[PBEsol] Ruddlesden–Popper KLaTiO4, (100) surface, 3.8 Å slab: theoretical smallest direct gap = 3.665 eV [experimental value: bulk KLaTiO4 (P4/nmm): band gap = 4.09 eV (powder)]
[PBEsol] ordered PbSe0.75Te0.25 (space group C2/m), (100) surface, 21.4 Å slab: theoretical smallest direct gap = 0.535 eV